Simulation summary

Ba8ZrW16O51(TeO3)7 in Cm, #8 by r²SCAN => volume 15 Å³/atom
Ta3Be2 in P4/mbm, #127 by r²SCAN => volume 14 Å³/atom
BaCa7Ge16O40 in Cm, #8 by r2SCANh => volume 11 Å³/atom
Dy4As3S in I4/mmm by r²SCAN => volume 24 Å³/atom
ordered InTe0.5S0.5 in P-6m2, #187 by r2SCAN+rVV10 => volume 31 Å³/atom
Sr3Ru4O12 in I4/mmm, #139 by r²SCAN => volume 12 Å³/atom
MgAl2SnN4 in I-42m by r²SCAN => volume 12 Å³/atom
CoIn3 in P42/mnm, #136 by r2SCAN+rVV10 => volume 20 Å³/atom; vs experiment: volume 20.68 Å³/atom (diffraction)